DFT results

Li₄Si₂S₅O (Cm) by HSE06 => volumetric mass density 2.001 g cm⁻³, avg. NN distance r_NN 2.088 Å, a-axis lattice constant 6.562 Å, unit-cell parameter b 11.36 Å, unit-cell edge length c 6.544 Å, conventional unit cell angle β 117.7 °
PtFe (R3̄m) by SevenNet-l3i5 (machine-learned potential) => average volume per atom 14.3 Å³/atom [experiment: PtFe (P4/mmm): volume = 13.70 Å³/atom (diffraction)]
In2Te3 (I41md) by vdW-DF2 => m_e* 0.15 mₑ [experiment: In2Te3 (α, cubic, F-43m): electron mass = 0.7 m_e]
In₂Cd₂AuRu (P4/mmm) by r²SCAN => volumetric mass density 9.338 g cm⁻³, avg. NN distance r_NN 2.747 Å, average Ru-site bond length (8 nearest neighbors) 2.734 Å
InAuNi₄ (C2/m), on the lattice of Pd4AuIn by r²SCAN => avg. NN distance r_NN 2.665 Å, average Ni-site bond length (12 nearest neighbors) 2.830 Å
zincblende VS by r²SCAN => density of states within about 0.2 eV of the Fermi energy 0.412 states/eV per atom, average Fermi velocity 4.800 10⁵ m/s, spin polarisation near the Fermi level -26.05 %, largest local magnetic moment (spin contribution) 2.174 μ_B
FeWV₂ (Fm3̄m) by BLYP => bulk modulus 215 GPa
ZnHgSSe (P3m1) by PBEsol => average volume per atom 23.9 Å³/atom